DFT results

Crystal; Symmetry; measured; Functional; Remark; Result
AlMo; P4/nmm; -; PBE; -; volume 15 Å³/atom
normal spinel Al₂MgO₄; -; volume = 9.42 Å³/atom (diffraction); r2SCAN; -; volume 9 Å³/atom
Ba₂LuNbO₆; I4/m; -; HSE06; -; calculated band gap 4.5 eV
Na₃O₄Ta; P2/c; -; PBE; -; magnetic moment 0.0 μB/atom
PdSn; P6₃/mmc; -; the RPA on formation and cohesion (on PBEsol's orbitals); from white Sn; formation energy by the RPA -0.57 eV per atom
NiS₆V₃; P1̄; -; r2SCAN; -; formation energy -1.0 eV/atom
O₄TaYb; C2/c; -; HSE06; -; calculated least direct gap 4.63 eV
CaF₃Li; C222₁; -; r2SCAN0; -; formation energy -3.8 eV/atom